We ran LDA on trigonal ordered Ba0.5Sr0.5AgP in P-3m1, no. 164 and found that its compression modulus is 71 GPa.
When inverse Heusler CoFe2Ge (+2% biaxial strain in (110), no Poisson relaxation) is calculated with r2SCAN, the net magnetic moment μ is 1.54 μ_B/atom. Measurements on unstrained CoFe2Ge (F-43m) find a saturation moment per atom of 1.25 μB (polycrystal, 5 K, SQUID magnetometry at 5 T).
We ran PET-OMat-S (machine-learned potential) on InGa2BSb4 in R3m and found that its V/N is 28.5 Å³ per atom.
We ran PBEsol on monoclinic BiNiF5 in C2/c, no. 15 (spin spiral with a rotation angle of 90°) and found that its net magnetic moment μ is 0.00 μ_B/atom.
We ran HSE06 on rhombohedral TaAl2NaO6 in R-3, no. 148 and found that its calculated minimum direct band gap is 6.251 eV and its directional harmonic mean hole mass ⟨1/mh*⟩⁻¹ is 2.326 m0.
We ran r2SCAN on trigonal CuTlBrI in P3m1, no. 156 (remark: without LO-TO splitting) and found that its highest phonon wavenumber at q = 0 (without LO–TO splitting) is 142 cm⁻¹.
When triclinic BiSb3P4Te4 in P1, no. 1 is calculated with vdW-DF2 (remark: doubtful: it relaxed to a cell whose proportions differ from the given one's by over 8%; without LO-TO splitting), the highest phonon wavenumber at q = 0 (without LO–TO splitting) is 363 cm⁻¹.
We ran r2SCAN on MoPdNi2Ge2 in P4mm and found that its mean density of states in a window of roughly ±0.2 eV centred on EF is 0.801 states/eV per atom.
We ran PET-OMat-S (machine-learned potential) on orthorhombic Al6Zn6Y2La in Fmmm, no. 69 and found that its Voigt–Reuss–Hill shear modulus is 44.17 GPa, its Hill-averaged Young's modulus is 111.2 GPa, its Hill-averaged Poisson ratio is 0.259, its polycrystalline longitudinal elastic wave velocity vl is 5.182 km s⁻¹, its aggregate shear-wave velocity VS is 2.956 km s⁻¹ and its Debye temperature from elastic constants is 366.1 K.
We ran PBEsol+SOC on rhombohedral MoAl in R-3m, no. 166 and found that its mean density of states in a window of roughly ±0.4 eV centred on EF is 0.674 states/eV per atom and its energy per atom referenced to the C2/m structure is 135.7 meV/atom.
We ran HSE06 on tetragonal NiMoTi2 in P4/mmm, no. 123 (using the Ti2MoPd cell parameters) and found that its mean density of states in a window of roughly ±0.2 eV centred on EF is 0.604 states/eV per atom, its ⟨vF⟩ is 4.264 10⁵ m/s, its Voigt–Reuss–Hill shear modulus is 18.73 GPa, its Hill-averaged Young's modulus is 53.57 GPa, its stiffness matrix element C13 is 64.68 GPa and its stiffness matrix element C33 is 228.0 GPa.
We ran rev-vdW-DF2 on CoTeCl in C2/m and found that its ΔHf is -0.47 eV/atom.